Simulation summary

GeS [P3m1], sheet, 1 layer / rVV10 (remark: doubtful) / E<sub>vac</sub> − E<sub>CBM</sub> 4.2 eV; vs experiment: GeS (Pnma): electron affinity = 4.11 eV (photoemission ionisation energy minus band gap)
K1 Na2 O4 V1, (100) film, about 14 Å thick (on the ordered crystal's own axes), with Se for the outermost O / r2SCAN / E<sub>vac</sub> − E<sub>CBM</sub> 4.5 eV
tetragonal ordered Mg<sub>0.2</sub>Cd<sub>0.8</sub>O [I4/mmm], (110) slab, 9.3 Å film / PBEsol / E<sub>vac</sub> − E<sub>CBM</sub> 4.7 eV
cubic K1 Na2 Sb1 [Fm-3m], (110) slab, 10.9 Å film / HISS / E<sub>vac</sub> − E<sub>CBM</sub> 2.3 eV; vs experiment: K1 Na2 Sb1 (cubic, Fm-3m): electron affinity = 1 eV (p-type)
tetragonal ordered Ga<sub>0.2</sub>Al<sub>0.8</sub>N [I4/m], (110) slab, 9.1 Å film / LDA / E<sub>vac</sub> − E<sub>CBM</sub> 2.9 eV
rhombohedral O1 Si1 Y1 [R-3m], (11-20) slab, 7.5 Å film / HSE06 / E<sub>vac</sub> − E<sub>CBM</sub> 3.5 eV
orthorhombic Mg2 O4 Si1 [Fddd], (010) slab, 11.6 Å film / optB88-vdW / E<sub>vac</sub> − E<sub>CBM</sub> 3.8 eV
trigonal ordered Ga<sub>0.25</sub>Al<sub>0.75</sub>As<sub>0.25</sub>Sb<sub>0.75</sub> [P3m1], (11-20) slab, 10.7 Å film / LDA / E<sub>vac</sub> − E<sub>CBM</sub> 4.2 eV
Rb2NbO3F, (100) film, about 10 Å thick / optB88-vdW / E<sub>vac</sub> − E<sub>CBM</sub> 3.5 eV
rhombohedral ordered Mg<sub>0.8</sub>Cd<sub>0.2</sub>Te [R3m], (11-20) slab, 6.8 Å film / HSE06 / E<sub>vac</sub> − E<sub>CBM</sub> 3.1 eV
monoclinic Hf1 S6 Sn1 Ti1 [Cm], sheet, 3 layers / r2SCAN+D3(BJ) (remark: doubtful) / E<sub>vac</sub> − E<sub>CBM</sub> 5.9 eV
orthorhombic Be1 Cd2 O3 [Cmc2<sub>1</sub>], (110) slab, 10.0 Å film / HSE12 / E<sub>vac</sub> − E<sub>CBM</sub> 4.2 eV
monoclinic Ga1 In2 Se2 Te1 [Cm], sheet, 1 layer / LDA (remark: doubtful) / E<sub>vac</sub> − E<sub>CBM</sub> 4.3 eV
triclinic Au5 Bi1 S4 [P-1], (100) slab, 8.1 Å film / HSE06 (remark: doubtful: this k-mesh is coarse for a metal) / E<sub>vac</sub> − E<sub>CBM</sub> 4.2 eV
KNbO3 [R-3], (11-20) surface, 10.9 Å film / PBEsol / E<sub>vac</sub> − E<sub>CBM</sub> 2.6 eV
Ba2AuP [Fm-3m], (110) surface, 16.5 Å film / HSE06 / E<sub>vac</sub> − E<sub>CBM</sub> 2.2 eV
MgTe [Pmmn], (010) surface, 21.0 Å film / PBEsol / E<sub>vac</sub> − E<sub>CBM</sub> 3.4 eV
tetragonal ordered HgSn<sub>0.5</sub>Si<sub>0.5</sub>As<sub>2</sub> [I-4], (100) slab, 15.0 Å film / HSE06 / E<sub>vac</sub> − E<sub>CBM</sub> 4.1 eV
rhombohedral ordered PbS<sub>0.2</sub>Te<sub>0.8</sub> [R-3m], (11-20) slab, 9.0 Å film / rSCAN / E<sub>vac</sub> − E<sub>CBM</sub> 3.7 eV
Li2 O1, (311) film, about 14 Å thick, with Ag for the outermost Li / HSE06 / E<sub>vac</sub> − E<sub>CBM</sub> 3.0 eV
Bi3SbTe6 [P21/m], (010) surface, 4.3 Å film / LDA / E<sub>vac</sub> − E<sub>CBM</sub> 4.1 eV
tetragonal Ba1 In2 Te4 [P4/nbm], (101) slab, 10.9 Å film / LDA / E<sub>vac</sub> − E<sub>CBM</sub> 4.3 eV
rhombohedral Cd1 Ga1 Sb1 Se1 [R3m], (11-20) slab, 19.4 Å film / vdW-DF3-opt2 / E<sub>vac</sub> − E<sub>CBM</sub> 4.5 eV
SnGeTe2 [Pmc21], sheet, 1 layer / r2SCAN+rVV10 (remark: doubtful) / E<sub>vac</sub> − E<sub>CBM</sub> 3.2 eV